First-principles data

Nb in Im-3m, cubic was studied in LDA, where its density of states within about 0.2 eV of the Fermi level equals 1.441 states/eV per atom and its mean Fermi velocity equals 5.865 10⁵ m/s.
Within rev-vdW-DF2, WReTe4 in P-6m2 is found to have a lowest optical phonon at the zone centre (negative if imaginary) of 23.38 cm⁻¹.
Within r2SCAN, ordered Hf₀.₅Zr₀.₅N in P4/mmm, tetragonal (under biaxial strain of +0.8% in the (001) plane) is found to have a density of states within about 0.2 eV of the Fermi level of 0.309 states/eV per atom, a mean Fermi velocity of 10.15 10⁵ m/s, an energy relative to the unstrained cell of 2.669 meV/atom and a mean in-plane stress, positive in tension of 4.792 GPa.
Experiment gives unstrained Li1 Nb1 O3 (R-3) a highest zone-centre phonon of 738 cm⁻¹ (powder, Raman scattering). Within MACE-MPA-0 (machine-learned potential), Li1 Nb1 O3 in P4mm, tetragonal (shear strain of +1.12% between the [001] and [110] directions) (remark: without LO-TO splitting) is found to have a highest zone-center phonon frequency of 738 cm⁻¹.
Within PBE, Ba2 O6 Sn1 Zr1 in P4/mmm, tetragonal is found to have a density of 6.452 g/cm³, a mean distance to the nearest neighbour of 2.270 Å, a lattice constant a of 4.224 Å, a lattice constant c of 8.377 Å and a mean distance from the Sn site to its 6 nearest neighbours of 2.100 Å.
Ca8ZnCdO10 in R-3m was studied in PBE, where its lattice constant a equals 3.396 Å, its lattice constant c equals 82.05 Å, its density equals 4.003 g/cm³ and its mean distance to the nearest neighbour equals 2.381 Å.
ordered Ta₀.₂Nb₀.₈P in P-6m2, hexagonal was studied in PBEsol, where its density equals 7.551 g/cm³, its mean distance to the nearest neighbour equals 2.522 Å, its lattice constant a equals 3.289 Å, its lattice constant c equals 16.60 Å and its mean distance from the P site to its 6 nearest neighbours equals 2.523 Å.
Hf3 La2 O9 Sr1 in P-3m1, trigonal was studied in PBEsol, where its density of states within about 0.4 eV of the Fermi level equals 0.413 states/eV per atom.
Within PBE, C5 Hf1 Nb1 Ta3 in Imm2, orthorhombic (under biaxial strain of -1.5% in the (001) plane) is found to have a lattice constant a of 3.140 Å, a lattice constant b of 4.443 Å, a lattice constant c of 16.08 Å, a density of 12.94 g/cm³, a mean distance to the nearest neighbour of 2.221 Å and a shortest distance from Nb to its first shell of neighbours of 2.221 Å.
F1 O1 V1 in P2₁, monoclinic was studied in r2SCAN, where its net magnetic moment equals 0.7 μB per atom.
PbSn in R-3m (+3% biaxial strain in the (10-10) plane) was studied in r2SCAN, where its density of states within about 0.2 eV of the Fermi level equals 0.518 states/eV per atom, its mean Fermi velocity equals 13.11 10⁵ m/s and its mean in-plane stress, positive in tension equals 0.835 GPa.
TiIrSi4 in R-3m was studied in PBEsol, where its volume equals 16 Å³ per atom.
Within r2SCAN, Cl8 Mn1 Na6 in Fm-3m, cubic is found to have a largest spin moment on one atom of 4.532 μB.
Within PBE, Heusler FeCo₂Ge in Fm-3m, cubic is found to have a mean Fermi velocity of 2.881 10⁵ m/s, a largest spin moment on one atom of 2.859 μB, a Drude plasma energy (mean over directions) of 5.741 eV and a resistivity times mean free path, ρλ (mean over directions) of 9.916 10⁻¹⁶ Ω m².
Within LDA, ordered Mg₀.₅Zn₀.₂₅Hg₀.₂₅S₀.₂₅Te₀.₇₅ in Pmm2, orthorhombic (+1% (001) biaxial strain, out-of-plane dimension fixed) is found to have a mean electron effective mass of 0.10 electron masses.
Within PBEsol, TlGeI3 in R3m (+1.6% uniaxial strain along [0001]) is found to have a hole mass (harmonic mean over directions) of 0.090 m_e, an energy relative to the unstrained cell of 0.329 meV/atom and a uniaxial stress, positive in tension of 0.190 GPa.
Experiment gives ZnSiN2 (Pna21) a = 5.246, b = 6.28, c = 5.022 Å (powder XRD, on the paper's own axes). Within PBEsol, orthorhombic ZnSiN₂ in Pna2₁, orthorhombic is found to have a density of 4.905 g/cm³, a mean distance to the nearest neighbour of 1.815 Å, a lattice constant a of 5.240 Å, a lattice constant b of 6.241 Å, a lattice constant c of 5.029 Å and a mean distance from the Zn site to its 4 nearest neighbours of 2.037 Å.
Within GW (G₀W₀@PBE), O6 Pb2 Sn1 Ti1 in Fm-3m, cubic is found to have a calculated band gap of 3.9 eV.
C1 Ge5 Si2 in P3m1, trigonal (+1% (0001) biaxial strain, out-of-plane dimension fixed) was studied in GFN1-xTB (tight binding), where its density of states within about 0.2 eV of the Fermi level equals 0.169 states/eV per atom, its energy relative to the unstrained cell equals 2.931 meV/atom and its mean in-plane stress, positive in tension equals 2.124 GPa.
Mn1 O6 Rb2 Sn2 in C222₁, orthorhombic was studied in r2SCAN, where its largest spin moment on one atom equals 4.460 μB.
Within optB88-vdW, Hf1 Pt1 Se3 Te1 in P3m1, trigonal (under biaxial strain of -1% in the (0001) plane) is found to have an energy relative to the unstrained cell of 2.285 meV/atom and a mean in-plane stress, positive in tension of -1.362 GPa.
Al1 B1 N2 in P-6m2, hexagonal was studied in HSE06@PBE, where its calculated smallest direct gap equals 3.980 eV.
Experimentally, Co (P63/mmc) has a plasma energy of 3.97 eV (Drude fit by eye to infrared optical constants) and a Poisson's ratio of 0.31 (polycrystal, 295 K). Experimentally, Co (P63/mmc) has a product of resistivity and mean free path of 12.2 10⁻¹⁶ Ω m² (film, by Fuchs' model, Fuchs-Sondheimer fit of resistivity against thickness). Within PBEsol, alpha-Co in P6₃/mmc, hexagonal is found to have a Drude plasma energy (in the basal plane) of 6.119 eV, a Drude plasma energy (along c) of 6.805 eV, a resistivity times mean free path, ρλ (mean over directions) of 6.034 10⁻¹⁶ Ω m², a resistivity times mean free path, ρλ (in the basal plane) of 7.054 10⁻¹⁶ Ω m², a resistivity times mean free path, ρλ (along c) of 4.680 10⁻¹⁶ Ω m² and a Poisson's ratio (Hill average) of 0.287.
In the lab, K3As (P63/mmc) shows a volume of 36.99 Å³/atom (diffraction). K3As in Fm-3m was studied in LDA, where its volume equals 30 Å³ per atom.
Within rev-vdW-DF2, ordered Ge₀.₅Sn₀.₅Se in P4mm, tetragonal is found to have a formation energy of -0.2 eV per atom.
Experiment gives Ge1 Hf1 O4 (I41/a) a volume of 10.34 Å³/atom (diffraction). Ge1 Hf1 O4 in I-4m2, tetragonal was studied in PBE+U, where its volume equals 13 Å³ per atom.
Within SevenNet-l3i5 (machine-learned potential), O3 Sn1 Zn1 in R32, rhombohedral is found to have an elastic constant C44 of 44.96 GPa, a Poisson's ratio (Hill average) of 0.355, a longitudinal speed of sound in a polycrystal of 5.773 km/s, a transverse speed of sound in a polycrystal of 2.738 km/s and an elastic Debye temperature of 401.6 K.
Experimentally, Ni3Al (cubic Cu3Au type (L1_2), Pm-3m) at ambient pressure has an ordered moment of 0.075 μB (for Ni, magnetisation). γ′-Ni3Al in Pm-3m (at 16 GPa) was studied in PBEsol, where its density of states within about 0.2 eV of the Fermi level equals 0.888 states/eV per atom, its mean Fermi velocity equals 2.433 10⁵ m/s, its spin polarisation near the Fermi level equals -30.90 %, its largest spin moment on one atom equals 0.214 μB, its Drude plasma energy (mean over directions) equals 4.596 eV and its resistivity times mean free path, ρλ (mean over directions) equals 8.511 10⁻¹⁶ Ω m².
MgZnO2 in P-3m1 (-1.2% uniaxial strain along [11-20]) was studied in PET-MAD-S 1.6 (machine-learned potential), where its volume equals 9 Å³ per atom.
ordered Mg₀.₂Zn₀.₈O in I-4m2, tetragonal (-2.25% [001] uniaxial strain, lateral dimensions fixed) was studied in r2SCAN, where its energy relative to the unstrained cell equals 3.251 meV/atom and its uniaxial stress, positive in tension equals -3.797 GPa.
Within r2SCAN, C1 N2 Nb1 Ti2 in Amm2, orthorhombic (under biaxial strain of +1% in the (100) plane) is found to have a volume of 10 Å³ per atom.
ordered ZnSe₀.₈Te₀.₂ in I-4m2, tetragonal was studied in HSE06, where its calculated smallest direct gap equals 2.076 eV.